Compound & Space group & Case & Method & Remark & Volume per atom [Å^3/atom] & measured \\
\hline
C5Cl3BrOS & P2_1/c & - & rVV10 & - & 19.3 & - \\
W3Pt2 & P6_3/mmc & - & SevenNet-0 (machine-learned potential) & - & 18.3 & - \\
ordered Sn3.5Ge2.5C & Cm & - & PBEsol & - & 24.3 & - \\
TaAu2 & Immm & - & vdW-DF3-opt1 & - & 17.0 & - \\
MnCo2Sn & Fm-3m & - & MACE-MPA-0 (machine-learned potential) & - & 13.4 & volume 13.57 Å³/atom (diffraction) \\
Sr2NaAuO4 & P4/mmm & - & MS-PBEl & - & 15.3 & - \\
carbon dioxide phase I & - & at a pressure of 4 GPa & HSE06+D3 & - & 11.9 & CO2 (Pa-3) at ambient pressure: volume 14.82 Å³/atom (150 K, diffraction) \\
ordered CsK0.5Rb0.5S3 & Cm & - & PBEsol & - & 30.3 & - \\
cubic perovskite lithium barium hydride & - & - & SCAN & - & 12.8 & - \\
CuH4WNTe4 & I-4 & - & HSE06+D3 & - & 20.7 & - \\
Ga3SbAs4 & P3m1 & - & PBEsol & - & 25.1 & - \\
Al5PtNi2 & I4/mmm & - & PET-OMat-S (machine-learned potential) & - & 13.6 & - \\
Ta5VSi4 & P4/m & - & r2SCAN & - & 15.3 & - \\
Pb3Se2Te & P2/m & - & PBEsol & - & 30.1 & - \\
zinc metatitanate & Pnma & - & HSE06 & - & 9.9 & - \\
Ba3Nb2ZrO9 & P-3m1 & - & PBEsol & - & 13.9 & - \\
C18H10Cl2O2S2 & P-1 & at a pressure of 1.5 GPa & PET-OMAD-S+D3(BJ) (machine-learned potential) & - & 9.7 & C18H10Cl2O2S2 (P-1) at ambient pressure: volume 11.20 Å³/atom (130 K, diffraction) \\
UCoGa5 & P4/mmm & - & PBEsol & - & 16.4 & volume 17.24 Å³/atom (diffraction) \\
RuNiAl2 & P4/mmm & +3% (100) biaxial strain & PBEsol & - & 13.0 & - \\
FeCuGa2 & P4/mmm & -1.2% uniaxial strain along [001] & LDA & doubtful: it relaxed to a cell whose proportions differ from the given one's by over 8% & 11.9 & - \\
Mg2GaBiO6 & R3 & - & vdW-DF2 & - & 11.9 & - \\
sellaite (magnesium fluoride) & - & -1% (001) biaxial strain & r²SCAN+D3(BJ) & - & 10.5 & unstrained MgF2 (P42/mnm): volume 10.88 Å³/atom (diffraction) \\
Cs4PtO4 & C2/m & -1.5% (001) biaxial strain & PBEsol & - & 23.1 & - \\
Pb4Sn2S3Se3 & Cm & - & PET-OMAD-S (machine-learned potential) & - & 26.4 & - \\
Ge3As2Sb & C2/m & +1.5% (001) biaxial strain & optPBE-vdW & - & 27.3 & - \\
NaScTa2O6 & Fm-3m & - & PBEsol & - & 12.3 & - \\
NaAl2TaO6 & R-3 & - & HSE06 & - & 10.9 & - \\
HfTiZr4Si4 & P4/m & -2% biaxial strain in the (001) plane & HSE06 & - & 17.6 & - \\
Ca2PtAu & Amm2 & ε_[100] = +2.4%, uniaxial & vdW-DF2 & - & 26.0 & - \\
Ti2ZrRuN4 & P-6m2 & - & r2SCAN & - & 10.5 & - \\
MgZn2 & C2/c & +0.5% biaxial strain in the (001) plane & PET-OMAD-S (machine-learned potential) & - & 16.1 & unstrained MgZn2 (P63/mmc): volume 16.23 Å³/atom (diffraction) \\
VNi2Si & P21/m & at 15 GPa & r2SCAN & - & 10.8 & - \\